HSEsol gives a (110) slab of M-YTaO4 in C2/c, no. 15 (14.2 Å thick) a calculated minimum direct energy gap of 5.350 eV. Measurements on bulk YTaO4 (C2/c) find a band gap of 5.0 eV (transmittance).
HSE12 gives ScMnFe2C in P4/mmm, no. 123 a calculated bandgap of 0.00 eV.
r2SCAN+SOC gives a Cd substitutional on Sc in Sc2C in P-3m1, no. 164 (1 out of 18) an energy of substitution of 1.35 eV.
PBEsol+DMFT gives IrRh in Pmmn, no. 59 a long-time d-shell moment in the paramagnet (maximum over sites) of 0.102 μB, a largest unscreened (instantaneous) d-shell local moment of 1.293 μB and a m*/m_band of 1.105.
hybrid DFT (HSE06) gives a sheet of InAlCl6 an electron affinity of 3.55 eV.
DFT-PBEsol predicts that neutral Tl on the Os site in OsTlO3 in R-3, no. 148 (40 atoms/cell) (remark: doubtful: the moment doesn't fit the electron count, so bands are partly filled on this k-mesh) has a total spin magnetic moment of the cell of 0.827 μB and a highest spin moment of any atom of 0.273 μB.
LAK predicts that a neutral Al self-interstitial in HfRh2Al5 in I4/mmm, no. 139 (40 atoms/cell) has a N(E) within ~0.4 eV of E_F of 0.302 states/eV per atom.
hybrid DFT (HSE06) predicts that η-Ti4Cu2O has a N(E) within ~0.4 eV of E_F of 0.344 states/eV per atom, a spin polarization ratio near the Fermi energy of -13.84 % and a highest spin moment of any atom of 0.481 μB.
hybrid DFT (HSE06) predicts that a (11-20) slab of La3ZnN in R-3c, no. 167 (7.0 Å thick) has a calculated bandgap of 0.00 eV.
rev-vdW-DF2 predicts that Hf3Ti2Sb3 in P63/mcm has a N(E) within ~0.4 eV of E_F of 0.837 states/eV per atom.
r2SCAN+rVV10 gives a (11-20) slab of MgLa2NbO6 in R-3, no. 148 (8.6 Å thick) (remark: doubtful: it includes the strain energy of another functional's geometry) a surface energy per unit area of 1.26 J/m^2.
DFT (r2SCAN) gives LaLuAl2O6 in Imm2, no. 44 a unit-cell edge length a of 5.291 Å, a length of lattice vector b of 7.467 Å and a c-axis lattice parameter of 5.296 Å.
hybrid DFT (HSE06) gives a (10-10)-cut slab of MnNi5 (~7 Å slab cut parallel to {11-20} of the hexagonal parent structure, with Pd occupying the outermost Ni sites) a calculated bandgap of 0.00 eV.
MACE-MPA-0 (machine-learned potential) gives LiCd3Ti4Al4Ga4 in Fmm2 a compression modulus of 94 GPa.
r2SCAN+D3(BJ)-ATM predicts that a neutral Ga vacancy (site 1 of 8) in Ga8Se3S5 in P1 (32-atom cell, from the pure elements) (remark: doubtful: it includes the strain energy of another functional's geometry) has an E_f of 3.57 eV.
MACE-MPA-0+D3(BJ) (machine-learned potential) predicts that the (11-20) surface of KVSe2 in P63/mmc (8.7 Å film) (remark: doubtful: the cells may differ in a second way, such as a distortion that only some of them made, so their differences needn't come from the stated change) has a surface energy per unit area of 0.65 J/m^2.
DFT-PBEsol gives the (100) surface of CaZn2Sn2 in I4/mmm (6.7 Å film) a surface energy per unit area of 0.64 J/m^2.
DFT (r2SCAN) predicts that a Pd substitutional on Ni (next to 2 Au and 10 Ni) in Ni8Au in I4/mmm, no. 139 (12.5% Pd substitution) has a N(E) within ~0.4 eV of E_F of 1.114 states/eV per atom, a spin polarization ratio near the Fermi energy of -74.06 %, a total spin magnetic moment of the cell of 5.689 μB and a highest spin moment of any atom of 0.854 μB.
DFT (LDA) predicts that a Cu substitutional on Hg (site 1 of 2) in AgHg2InS4 in Cm, no. 8 (1 out of 8) has a calculated E_LUMO − E_HOMO of 0.000 eV.
DFT-PBEsol gives a (10-10) slab of ordered HfAs0.5P0.5 in R-3m, no. 166 (5.3 Å thick) a surface energy per unit area of 2.04 J/m^2.
DFT (LDA) predicts that SrRh6SbAs3 in P-6m2 has a N(E) within ~0.4 eV of E_F of 0.510 states/eV per atom.
HSEsol predicts that a (010) slab of TaNi4Ga in C2/m, no. 12 (7.8 Å thick) has a calculated bandgap of 0.00 eV.
DFT-PBEsol gives a (110) slab of La5As4S in I4/mmm, no. 139 (9.1 Å thick) a N(E) within ~0.2 eV of E_F of 0.288 states/eV per atom.
DFT (LDA) predicts that PdAl5 in I4/mcm, no. 140 has a N(E) within ~0.4 eV of E_F of 0.273 states/eV per atom.
DFT-PBEsol predicts that CsCaInBr6 in P312 has a volume per atom of 39.8 Å3/atom.
DFT (r2SCAN) predicts that a (11-20) slab of Rb2RhF6 in P-3m1, no. 164 (5.9 Å thick) has an IP of 6.01 eV.
DFT-PBEsol predicts that a (010) slab of SnGeSeTe in Cc, no. 9 (8.4 Å thick) has a surface energy per unit area of 0.27 J/m^2.
DFT-PBEsol predicts that a (11-20) slab of Rh2CoAl in P3m1, no. 156 (6.7 Å thick) has a work function φ of 4.50 eV.
HISS gives a (110) slab of KBaSb in F-43m, no. 216 (17.3 Å thick) an IP of 3.44 eV.
PBEsol+DMFT predicts that a neutral vacant Ag site in Ag2CrGaF8 in Cmmm, no. 65 (24 atoms/cell) has a long-time d-shell moment in the paramagnet (maximum over sites) of 2.940 μB and a largest unscreened (instantaneous) d-shell local moment of 3.030 μB.
rVV10 gives B3N2As in R32, no. 155 a C33 of 29.89 GPa, a C44 of 1.36 GPa and an isotropic Poisson ratio (VRH) of 0.243.
hybrid DFT (HSE06) gives Zn6S5Se in C222, no. 21 a ΔE_f of -0.95 eV per atom.